AuBiO2 in P4mm, no. 99
functional: PBE+D3
calculated band gap: 0.00 eV

delta-NbN
functional: LDA
volume: 10.6 Å³/atom
measured: volume 10.50 Å³/atom (diffraction)